r²SCAN gives AlRuO3 (space group P-1, No. 2) a largest atomic moment of 0.69 μB, a magnetisation of 0.00 T and a lead of parallel spins over the best other order of -1 meV per magnetic atom. G0W0 with spin-orbit coupling predicts that ordered Ga0.5Al0.5Te0.5S0.5 (space group R3m, No. 160) has a theoretical band gap of 1.40 eV. r2SCAN+rVV10 predicts that CoRhZrTe6 (space group P-31m, No. 162) has a formation energy of -0.54 eV per atom. r²SCAN gives heazlewoodite-type trinickel diselenide a density of 7.46 g/cm³, an energy above competing phases of -10 meV/atom, a cohesive energy of 4.09 eV/atom and a states at Fermi level of 0.43 per eV per atom. In the lab, it shows a density of 7.2 g/cm³ (rhombohedral, pycnometer). r2SCAN+rVV10 gives antimony arsenide (space group C2/m, No. 12) a volume of 27.4 Å³ per atom. In the lab, SbAs (R-3m) shows a volume of 25.35 Å³/atom (diffraction). r²SCAN predicts that In2NbO5 (space group Pc) has a density of 5.91 g/cm³ and a cohesive energy of 5.39 eV/atom. r2SCAN+U predicts that zinc cobaltite (space group Imma, No. 74) (NM calculation) has a shear modulus of 100 GPa and a Young's modulus of 256 GPa. r²SCAN gives CsZr3F13 (10-11) (space group P6_3mc, No. 186) a surface energy of 0.31 J/m². r²SCAN predicts that Y2Ti3B2 (space group P2/m, No. 10) (remark: the magnetic order is undecided) has a net magnetic moment of 0.28 μB per atom. r2SCAN+rVV10 predicts that AgAs3 (001) (space group I-42d, No. 122) has a surface energy of 0.51 J/m². r²SCAN predicts that Sr7LaTi2V6O24 (space group Amm2, No. 38) has a volume of 11.6 Å³ per atom. r²SCAN predicts that Be13C5N2 (space group P4/mmm, No. 123) has a density of 2.35 g/cm³, an energy above competing phases of 37 meV/atom and a cohesive energy of 5.34 eV/atom. r²SCAN predicts that Mn3Pd (space group R-3m, No. 166) has a formation energy of -0.25 eV per atom. r2SCAN+U gives ilmenite-type CoMnO3 a net magnetic moment of 0.00 μB per atom. Experiment gives it a saturation moment per atom of 0.144 μB (ilmenite, extrapolated to 0 K and infinite field). r2SCAN+U gives potassium ferrite (space group Pna2_1, No. 33) a bulk modulus of 57 GPa. r2SCAN+rVV10 gives K5HfO3N (space group Pbca) a net magnetic moment of 0.00 μB per atom.